orthorhombic ordered Mg$_{0.25}$Cd$_{0.75}$S (Amm2), uniaxial [001] strain of -1.5%
functional: GGA-PBE
mean atomic volume: 25.1 A^3/atom

Y3InN4 (I4/mmm)
functional: PET-OMat-S (machine-learned potential)
mean atomic volume: 14.4 A^3/atom

tetragonal Ba$_3$ZrTi$_2$O$_9$ (P4mm), under an applied pressure of 15 GPa
functional: MACE-MPA-0 (machine-learned potential)
mean atomic volume: 12.9 A^3/atom

monoclinic SrC$_2$N$_2$Se$_2$ (C2/c)
functional: PET-OMAD-S (machine-learned potential)
mean atomic volume: 20.1 A^3/atom

cubic silver (Ag) (Im-3m)
functional: PET-OMat-S (machine-learned potential)
mean atomic volume: 17.9 A^3/atom
measured: Ag (Fm-3m): volume = 17.05 Å³/atom (293 K, diffraction)

gallium arsenide (GaAs), biaxial ε$_∥$ = +2%, (001) plane
functional: GFN1-xTB (tight binding)
mean atomic volume: 24.5 A^3/atom
measured: unstrained GaAs (F-43m): volume = 22.59 Å³/atom (diffraction)

orthorhombic ordered Hf$_{0.5}$Zr$_{0.5}$VO$_4$ (C222)
functional: GGA-PBEsol
mean atomic volume: 12.2 A^3/atom

orthorhombic WMo$_2$Si$_6$ (C222), uniaxial [010] strain of -4.5%
functional: r²SCAN
mean atomic volume: 13.0 A^3/atom

tetragonal perovskite BTO, biaxial ε$_∥$ = -2%, (001) plane
functional: GGA-PBEsol
mean atomic volume: 12.5 A^3/atom
measured: unstrained BaTiO3 (P4mm): volume = 12.81 Å³/atom (298 K, diffraction)

cubic perovskite PZO
functional: GGA-PBEsol
mean atomic volume: 14.2 A^3/atom
measured: PbZrO3 (Pbam): volume = 14.25 Å³/atom (300 K, diffraction)

orthorhombic ordered Ta$_{0.5}$Nb$_{0.5}$P (Imm2)
functional: PET-OMAD-S (machine-learned potential)
mean atomic volume: 15.5 A^3/atom

orthorhombic zirconium diarsenide (ZrAs$_2$) (Pnma), biaxial ε$_∥$ = +1.5%, (100) plane
functional: GGA-PBE
mean atomic volume: 19.8 A^3/atom
measured: unstrained ZrAs2 (Pnma): volume = 18.87 Å³/atom (diffraction)